Formula; Space group; Case; Theory; Theoretical smallest direct gap [eV]; expt.
antifluorite dipotassium selenide; -; lattice parameters set to K2S values; PBEsol0; 4.057; -
trigonal ordered PbS0.5Te0.5; P3m1; -; DFT-HSE06; 1.661; -
Cd3BeS3Se; R3m; +3% shear strain between [1-100] and [11-20]; mBJ; 2.706; -
orthorhombic calcium bismuth niobium oxide Ca2BiNbO6; Amm2; -; AM05; 3.245; -
orthorhombic yttrium tantalum oxide Y3TaO7; Cmme; -; r2SCAN0; 4.540; -
tetragonal indium gallium nitride InGa2N3; I-4m2; -1% uniaxial strain parallel to [001]; PBE0@PBE; 2.456; -
TiSi2C3; P3m1; -; PBE0; 2.765; -
GaS (gallium monosulfide); -; isolated sheet, lattice parameters set to GaSe values; HSE06@PBE; 2.546; -
cubic AgTaO3 (silver tantalate); Pm-3m; +3% (001) biaxial strain; GW (G0W0@PBE); 3.446; -
trigonal ordered Ga0.5Al0.5N; P3m1; +1.6% (0001) biaxial strain; GW (G0W0@PBE); 4.045; -
monoclinic lanthanum lutetium yttrium oxide LaLuY2O6; Pm; -2% uniaxial strain parallel to [010]; DFT-r2SCAN; 4.371; -
trigonal CdZnSSe; P3m1; -1.6% uniaxial strain parallel to [0001]; HSE06@PBE; 1.628; Cd0.5Zn0.5S0.5Se0.5 (wurtzite, P63mc): band gap 2.45 eV (film, 300 K, optical transmission)
orthorhombic Ta2O5 (ditantalum pentoxide); Cmmm; +2% uniaxial strain parallel to [010]; GW (G0W0@PBE); 4.080; unstrained Ta2O5 (Amm2): band gap 4.0 eV (powder, diffuse reflectance)
PtTe2; -; sheet, +2.25% uniaxial strain along a shortest lattice vector; PBE0@PBE; 1.788; -
hexagonal Mo-Sn compound MoSn2; P6222; -; DFT-PBE; 0.317; -
monoclinic tantalum niobium oxide TaNbO5; P2/m; -; DFT-PBEsol; 1.807; -